Simulation summary

Crystal & Space group & Case & Theory & Cell volume per atom [Å3/atom] & observed \\
\hline
Ga5Al3Sb8 & P3m1 & - & LDA & 28 & - \\
Ta$_3$MoGe$_2$C$_2$ & #156 & - & HSE06 & 14 & - \\
SnGe$_4$ & #74 & +1.2% biaxial strain in the (100) plane & GFN1-xTB (tight binding) & 26 & - \\
Ta$_2$AuGa & #35 & - & rSCAN & 17 & - \\
AlN & Fm-3m & -3% biaxial strain in the (110) plane & PBEsol+D3 & 8 & unstrained AlN (P63mc): volume = 10.43 Å³/atom (diffraction) \\
Rb$_2$CaF$_4$ & #139 & - & r²SCAN & 20 & - \\
stannite Cu$_2$HgSnSe$_4$ & #121 & +1% uniaxial strain along [110] & HISS & 25 & unstrained Cu2HgSnSe4 (I-42m): volume = 24.25 Å³/atom (diffraction) \\
Li$_2$MgHgSb$_2$ & #115 & - & GGA-PBEsol & 24 & - \\
ZrSi2 & Cmcm & - & LDA & 16 & volume = 16.79 Å³/atom (diffraction) \\
Zr$_3$CN$_2$ & #189 & - & GGA-PBEsol & 12 & - \\
Pt$_2$CdGa$_2$ & #164 & - & WC & 18 & - \\
hexagonal cadmium sulfide & - & - & r²SCAN & 25 & volume = 25.12 Å³/atom (diffraction) \\
Li2Al2Se3Te & C2 & - & r²SCAN & 25 & - \\
VPd2Au & P4/mmm & -1.5% uniaxial strain along [100] & r²SCAN & 15 & - \\
HfPtPd2 & P4/mmm & - & MACE-MPA-0 (machine-learned potential) & 16 & - \\
Ag$_3$Cd$_2$BiO$_6$ & #12 & -3% biaxial strain in the (010) plane & LDA & 15 & - \\
Cs$_2$HfCl$_4$Br$_2$ & #12 & +2% biaxial strain in the (100) plane & PET-OMAD-S (machine-learned potential) & 33 & - \\
BeZnS$_2$ & #160 & - & r2SCAN-L & 17 & - \\
LiMgRhH$_6$ & #216 & - & r²SCAN & 8 & - \\
pyrite-type lead dioxide & - & - & LAK & 13 & PbO2 (P42/mnm): volume = 13.87 Å³/atom (diffraction) \\
NaCl$_2$ & #139 & - & PBEsol+D3(BJ) & 24 & - \\
CV$_2$ & #164 & - & LDA & 10 & CV2 (Pbcn): volume = 10.99 Å³/atom (diffraction) \\
Mg2SiO4 & Fd-3m & -2.4% biaxial strain in the (001) plane & optPBE-vdW & 9 & unstrained Mg2SiO4 (Fd-3m): volume = 9.36 Å³/atom (diffraction) \\
KLiTe & #62 & - & r2SCAN+SOC & 29 & KLiTe (P4/nmm): volume = 30.12 Å³/atom (diffraction) \\